HfTi2Rh3Ni2B (Amm2) was studied in r²SCAN, where its heat of formation equals -0.8 eV per atom.
Within r²SCAN, Zr4AlB7 (P-6m2, #187) is found to have a heat of formation of -0.8 eV per atom.
Within GGA-PBEsol, Tb2O2S (P-3m1, #164) is found to have a heat of formation of -3.2 eV per atom. When it is measured, the formation enthalpy is -1763 kJ/mol (powder, average of compiled experimental values).
HfV2C3 (P-3m1) was studied in GGA-PBEsol, where its heat of formation equals -0.6 eV per atom.
Within mBEEF, Li3InAl2Se6 (I-4, #82) (remark: doubtful: it includes the strain energy of another functional's geometry) is found to have a heat of formation of -1.2 eV per atom.
RbTlPb2Cl6 (R3) was studied in r²SCAN, where its heat of formation equals -1.5 eV per atom.
Within AM05, RbHgBiBr3Cl3 (P1, #1) is found to have a heat of formation of -1.1 eV per atom.
Within HSE, Ag2RbPS4 (I-42m) (remark: doubtful: it includes the strain energy of another functional's geometry) is found to have a heat of formation of -0.6 eV per atom.